| crystal | symmetry | system | functional | result | measured |
|---|---|---|---|---|---|
| Mn2Ni6H | Fm-3m | - | DFT-r2SCAN | net magnetic moment μ 1.21 μB/atom | - |
| ZnBe5N4 | P3m1 | - | DFT-HSE06 | calculated minimum direct band gap 4.32 eV | - |
| Pd2Au7In3 | P4/mmm | - | DFT-r2SCAN | mass per unit volume 15.05 g/cm³; E_hull (compound itself excluded from the hull) -3 meV/atom; cohesive energy of the solid 3.53 eV atom⁻¹; DOS at the Fermi level 0.31 per eV per atom | - |
| Rb2AgNiF6 | I4/mmm | - | r²SCAN+U | net magnetic moment μ 0.10 μB/atom | - |
| Lu2PtGe6 | C2/m | no spin | DFT-r2SCAN | E_form -0.57 eV atom⁻¹ | - |
| KAg3O2 | Cmme | - | DFT-r2SCAN | E_form -0.49 eV atom⁻¹ | - |
| Cs2LiVO4 | F-43m | - | DFT-HSE06 | calculated E_gap 5.45 eV | Cs2LiVO4 (orthorhombic Cmc21): band gap = 3.7 eV (powder, UV-vis-NIR diffuse reflectance) |
| Rb2NaIrBr6 | P-3m1 | - | DFT-r2SCAN | E_form -1.33 eV atom⁻¹ | - |
| CsBeF3 | Pnma | - | r²SCAN0 | calculated E_gap 10.15 eV | - |
| orthorhombic chromium monoboride | - | - | DFT-r2SCAN | G 235 GPa; Young's modulus of elasticity 544 GPa | - |
| Rb2AuRhCl6 | Fm-3m | - | r²SCAN+rVV10 | E_form -1.33 eV atom⁻¹ | - |
| Be3B12C2 | R3m | - | DFT-r2SCAN | E_form 0.04 eV atom⁻¹ | - |
| Na2MgSnSe4 | C2/c | - | r²SCAN+rVV10 | net magnetic moment μ 0.00 μB/atom | - |
| Be3(BO3)F3 | Cmc2_1 | - | DFT-r2SCAN | mass per unit volume 1.83 g/cm³; E_hull (compound itself excluded from the hull) 21 meV/atom; cohesive energy of the solid 6.01 eV atom⁻¹ | - |
| CuInP2S6 (CIPS) | Cc | - | DFT-PBE | mass per unit volume 2.91 g/cm³; E_hull (compound itself excluded from the hull) -2 meV/atom; cohesive energy of the solid 3.46 eV atom⁻¹ | - |
| Si2O3Br2 | C2 | - | rev-vdW-DF2 | calculated minimum direct band gap 4.79 eV | - |
| KNaV2N4 | P4/nmm | - | r²SCAN+rVV10 | compression modulus 93 GPa | - |
| Cd3V2O8 (cadmium orthovanadate) | C2/m | - | DFT-HSE06 | calculated minimum direct band gap 4.21 eV | - |
| MgAl2S4 (magnesium thioaluminate) | P-42c | - | DFT-r2SCAN | mean atomic volume 29.0 Å3/atom | MgAl2S4 (Pnma): volume = 19.10 Å³/atom (diffraction) |
| BaFe3InO7 | P312 | - | DFT-r2SCAN | mass per unit volume 5.26 g/cm³; E_hull (compound itself excluded from the hull) 12 meV/atom; cohesive energy of the solid 5.18 eV atom⁻¹ | - |
| Lu2CoGaO6 | P2_1/c | - | r²SCAN+U | E_form -2.81 eV atom⁻¹ | - |
| LiAl(CO3)2 | C2/c | - | r²SCAN+rVV10 | compression modulus 85 GPa | - |
| Ti2SbS | P6_3/mmc | - | DFT-PBE | mean atomic volume 17.9 Å3/atom | - |
| CoIr | P4/mmm | - | DFT-r2SCAN | magnetisation μ_0M computed with the r²SCAN functional 0.00 T | - |